barium antimonate (P4/mmm), -1% biaxial strain in the (001) plane | MS1 | V/N 14 Å³ per atom; vs expt.: unstrained BaSb2O6 (P-31m): volume = 15.59 Å³/atom (294 K, diffraction)
YSc2AlN4 (R-3m) | PET-OMat-S (machine-learned potential) | V/N 12 Å³ per atom
BaCaAu2AsP (C2/m) | DFT-PBEsol | V/N 23 Å³ per atom
spinel cadmium aluminate | DFT-PBEsol | V/N 11 Å³ per atom
Mo3WO12 (Cm), at 2 GPa | PET-MAD-S 1.6 (machine-learned potential) | V/N 14 Å³ per atom
InGa6P7 (R3m) | r²SCAN+rVV10 | V/N 21 Å³ per atom
C15 TiCo2 (Fd-3m), +3% biaxial strain in the (110) plane | PET-MAD-S 1.6 (machine-learned potential) | V/N 12 Å³ per atom; vs expt.: unstrained TiCo2 (Fd-3m): volume = 12.55 Å³/atom (diffraction)
2H-silver aluminum oxide | SCAN+rVV10 | V/N 11 Å³ per atom; vs expt.: volume = 11.09 Å³/atom (diffraction)
NaAsTe2 (R3m) | TPSS | V/N 29 Å³ per atom
Sb2ScAlO6 (R3m) | DFT-PBEsol | V/N 13 Å³ per atom
TaCoAl5 (P4/mmm) | PET-OMat-S (machine-learned potential) | V/N 15 Å³ per atom
BaCaAg2Te2F2 (P4mm) | PET-MAD-S 1.6 (machine-learned potential) | V/N 23 Å³ per atom
ZrCu2SiGe (Cmcm) | TM | V/N 15 Å³ per atom
Al6PAs5 (C222) | DFT-PBEsol | V/N 22 Å³ per atom
Ti2AlN (P63/mmc), -0.5% biaxial strain in the (0001) plane | optB86b-vdW | V/N 13 Å³ per atom
MgCd4SSe4 (Imm2) | DFT-PBEsol | V/N 27 Å³ per atom
HgSO4 (Pmn21) | PET-OMAD-S (machine-learned potential) | V/N 13 Å³ per atom; vs expt.: volume = 12.65 Å³/atom (diffraction)
body-centered cubic molybdenum, +0.8% biaxial strain in the (110) plane | PET-OMAD-S (machine-learned potential) | V/N 15 Å³ per atom; vs expt.: unstrained Mo (Im-3m): volume = 15.58 Å³/atom (diffraction)
Sb2STeSe (P2/m) | rVV10 | V/N 29 Å³ per atom
PtSeTe (C2/m) | DFT-PBEsol | V/N 23 Å³ per atom
CsCdP (P4/nmm) | PBEsol+D3(BJ) | V/N 27 Å³ per atom
Ge6SiC (R3m), -0.5% uniaxial strain along [0001] | r²SCAN+rVV10 | V/N 19 Å³ per atom
RbLaTl2I6 (R3) | DFT (r2SCAN) | V/N 51 Å³ per atom
LaInSi2 (P-3m1), -3% biaxial strain in the (11-20) plane | DFT-PBEsol | V/N 22 Å³ per atom